Simulation summary

With LDA, we obtain for hexagonal AlBP2 (space group #187) (3 GPa) a calculated electronic band gap of 0.00 eV.
Calculations on rhombohedral VTiO3 (space group #161) ((10-10) in-plane biaxial strain of -1%) with PBE yield a calculated electronic band gap of 0.29 eV.
Calculations on triclinic SnZrHf2O8 (space group #1) with r2SCAN yield a calculated electronic band gap of 4.21 eV.
With HSE06@PBE, we obtain for a sheet of Ga4Te2SeS (+1% uniaxial strain along a shortest lattice vector) a calculated electronic band gap of 2.21 eV.
With r2SCAN, we obtain for monoclinic In6AsSb5 (space group #8) a calculated electronic band gap of 0.00 eV.
With optB86b-vdW, we obtain for GeSiC2 (space group P3m1) a calculated electronic band gap of 0.00 eV.
Calculations on Ga3AlO6 (space group Cm) (+1.5% uniaxial strain along [001], other dimensions held) with PBEsol yield a calculated electronic band gap of 2.13 eV. Experimentally, Al0.5Ga1.5O3 (alloy, monoclinic beta, C2/m) has a band gap of 5.15 eV (film, XPS energy loss onset).
With r²SCAN+rVV10, we obtain for monoclinic Ru3WO8 (space group #10) ((001) in-plane biaxial strain of +1.5%) a calculated electronic band gap of 0.00 eV.
With HSE06@PBE, we obtain for rhombohedral lutetium oxyfluoride (LuOF) (space group #166) a calculated electronic band gap of 5.51 eV.
Calculations on monoclinic ordered Sn0.625Ge0.375O (space group #8) with PBE0@PBE yield a calculated electronic band gap of 2.90 eV.
With PBE, we obtain for orthorhombic ordered Mg0.5Zn0.5O (space group #31) (+2% equibiaxial strain in (001), other strain components zero) a calculated electronic band gap of 1.83 eV. In the lab, Mg0.5Zn0.5O (alloy) shows a band gap of 4.5 eV (film, metastable solid solution).
With r2SCAN, we obtain for monoclinic Ta2YLaO8 (space group #5) ((001) in-plane biaxial strain of -0.75%) a calculated electronic band gap of 4.60 eV.
With r2SCAN, we obtain for TaNb5P6 (space group P-6) a calculated electronic band gap of 0.00 eV.
Calculations on orthorhombic Sn2ZrSiO8 (space group #35) with PBE yield a calculated electronic band gap of 2.09 eV.
With HSE06, we obtain for rhombohedral In4NP3 (space group #160) a calculated electronic band gap of 0.00 eV.
Calculations on HfZrNb2N4 (space group Pmm2) (+2% biaxial strain in the (001) plane) with optB88-vdW yield a calculated electronic band gap of 0.00 eV.